Computed values

HSE06 gives double perovskite strontium zinc tungstate [P21/c, No. 14] a computed direct band gap of 4.87 eV, a ρ of 6.91 g/cc and an E_hull (compound itself excluded from the hull) of 0 meV/atom.
Experiment gives InVO4 (phase not stated) a density of 4.61 g/cm³ (crystalline phase). HSE06 gives InVO4 [P-1] a computed direct band gap of 4.95 eV, a ρ of 4.33 g/cc and an E_hull (compound itself excluded from the hull) of 13 meV/atom.
HSE06 predicts that BiIr2O6 [P-31m] has a computed direct band gap of 0.79 eV.
HSE06+D3 gives orthorhombic BiSe3Y [Pnma, No. 62] a computed direct band gap of 1.88 eV, a computed band gap with SOC of 1.29 eV, a ρ of 7.13 g/cc and an E_hull (compound itself excluded from the hull) of 9 meV/atom.
HSE06 predicts that trigonal La3MoO18Si6 [P3, No. 143] has a computed direct band gap of 3.70 eV.
HSE06 predicts that Mg3HgS4 [P-43m] has a computed direct band gap of 3.02 eV.
HSE06 gives MgHfO3 [R3c] a computed direct band gap of 6.98 eV.
Measurements on BaAg2SiS4 (I-42m) find a smallest direct gap of 2.7 eV (powder, diffuse reflectance) and a band gap of 2.2 eV (tetragonal). HSE06 predicts that BaAg2SiS4 [I-42m] has a computed direct band gap of 2.58 eV and a computed band gap with SOC of 2.02 eV.
HSE06 gives orthorhombic CaO7Ti3 [Pnma, No. 62] a computed direct band gap of 4.84 eV, a ρ of 3.26 g/cc and an E_hull (compound itself excluded from the hull) of 70 meV/atom.
Experiment gives Cd0.25Zn0.75O (alloy, P63mc) a band gap of 2.46 eV (film, near-band-edge luminescence). HSE06 predicts that trigonal ordered Cd0.25Zn0.75O [P3m1, No. 156] has a computed direct band gap of 1.71 eV.
HSE06 gives Ca11(CN2)2N6 [P42/mnm] a computed direct band gap of 1.63 eV.
r²SCAN+rVV10 gives rhombohedral InTe2Y [R3m, No. 160] a computed direct band gap of 1.31 eV.
HSE06 gives monoclinic Li5O4Sc [P2/m, No. 10] a computed direct band gap of 5.71 eV.
HSE06 gives tetragonal ordered BeSn0.5Si0.5P2 [I-4, No. 82] a computed direct band gap of 1.89 eV, a computed band gap with SOC of 1.60 eV, a ρ of 3.31 g/cc and an E_hull (compound itself excluded from the hull) of 23 meV/atom.
HSE06 gives PbSn3Te4 [Pm-3m] a computed direct band gap of 0.21 eV.
HSE06 gives alacranite (As8S9) a computed direct band gap of 2.40 eV and a computed band gap with SOC of 2.40 eV.